DFT results

| Crystal | Symmetry | System | observed | Theory | Remark | Result |
|---|---|---|---|---|---|---|
| orthorhombic potassium thioantimonate | - | - | volume = 29.12 Å³/atom (diffraction) | r2SCAN+rVV10 | - | cell volume per atom 28.4 Å^3/atom |
| ZnIn2SnP4 | I-4, #82 | - | - | HSE | - | calculated E_gap 1.51 eV |
| TmTaGe | P4/nmm | - | - | r²SCAN | - | ρ_calc 11.48 g/cm^3; decomposition energy (negative if stable) -7 meV per atom; DOS at the Fermi level 0.35 per eV per atom |
| InGaSe2 | P3m1, #156 | (0001)-oriented surface | - | band alignment in G0W0 (on r2SCAN's bands) | from the mean of two unlike faces | ionization energy (G0W0) 5.90 eV; EA (G0W0, most stable surface) 4.43 eV |
| lithium niobite (LiNbO2) | - | - | - | r²SCAN | - | bulk modulus B0 167 GPa |
| AgAl15Bi8As8 | C2, #5 | - | - | r2SCAN+rVV10 | - | calculated E_gap 0.00 eV |
| Ca8CrNb7O24(O2)4 | P1, #1 | - | - | r²SCAN | - | calculated E_gap 0.79 eV |
| Pt2As2O | Cm, #8 | - | - | r²SCAN | - | ρ_calc 10.24 g/cm^3; atomisation energy per atom 4.55 eV atom⁻¹; DOS at the Fermi level 0.343 per eV per atom |
| Na2Ti2As2O | I4/mmm, #139 | - | - | r²SCAN | - | ρ_calc 4.06 g/cm^3; decomposition energy (negative if stable) -37 meV per atom; atomisation energy per atom 4.31 eV atom⁻¹ |
| MnTiO3 | R3c | ion: O, by: vacancy, directions: 1 | - | a search for hops corrected in HSE06 (with a learned potential, which alone relaxed some or all structures) | - | activation energy for oxygen migration by the vacancy mechanism along the most favourable path, calculated with HSE06 0.65 eV |
| BaNi2Sn2 | P4/nmm, #129 | - | - | r2SCAN+rVV10 | - | ρ_calc 7.50 g/cm^3; decomposition energy (negative if stable) 86 meV per atom; atomisation energy per atom 4.18 eV atom⁻¹; DOS at the Fermi level 0.67 per eV per atom |
| Ta3WRu | Cmcm, #63 | - | - | r²SCAN | - | formation enthalpy -0.30 eV atom⁻¹ |
| YAuBi | F-43m, #216 | - | - | r²SCAN | - | minimum anti-site pair energy 0.06 eV |
| AlTaO4 | Pbcn | - | density = 7.47 g/cm³ (alumotantite) | r²SCAN | - | ρ_calc 7.52 g/cm^3; decomposition energy (negative if stable) -27 meV per atom; atomisation energy per atom 7.03 eV atom⁻¹ |
| olivine magnesium orthosilicate | - | O_i | - | r2SCAN, against HSE06's band edges | - | donor energy level below the bottom of the conduction band 5.64 eV; acceptor level position above Ev 3.76 eV; distance of the deepest charge transition level from the closer band edge 2.94 eV |
| LaPtAl4 | Cmcm, #63 | - | - | r²SCAN | - | total magnetic moment per atom 0.00 μB/atom |
| Nb2Sb4O15 | P21 | - | - | an optimally tuned hybrid (PBE-based) | - | tuned short-range exact-exchange mixing parameter 23.1 %; spatial spread of the Wannier orbital on which the hybrid functional is tuned 0.98 Å² |
| Cr3Ni | Cmmm, #65 | (001)-oriented surface | - | RPA, on RPBE's structures | - | adsorption energy of CO in the random phase approximation -1.42 eV |
| Fe5Ga3 | Cmmm, #65 | - | - | r2SCAN+rVV10 | - | surface energy of the most stable facet and termination 1.35 J/m² |
| La6Ga11TaO28 | C2, #5 | ion: Bi3+, site: La2 | - | r2SCAN with spin-orbit coupling, ΔSCF scaled to measurement | - | E_abs(Bi³⁺, A band) 4.146 eV |
| Hf2Ti3Ge4 | P21/c, #14 | - | - | r2SCAN+rVV10 | - | bulk modulus B0 149 GPa |
| Li2PdSn | F-43m, #216 | - | - | r²SCAN | - | ρ_calc 6.24 g/cm^3; decomposition energy (negative if stable) -28 meV per atom; atomisation energy per atom 3.22 eV atom⁻¹; DOS at the Fermi level 0.33 per eV per atom |
| YGaTe3 | Cmc21, #36 | - | - | HSE | - | calculated E_gap 0.99 eV |
| BaNd2CoO5 | Immm, #71 | (013)-oriented surface | - | HSE06, as a correction to r2SCAN | from the mean of two faces 0.4 eV apart; about 0.4 eV less on a face of like energy; 4f levels left out | HSE06 electron affinity 1.64 eV; IP_HSE06 4.62 eV |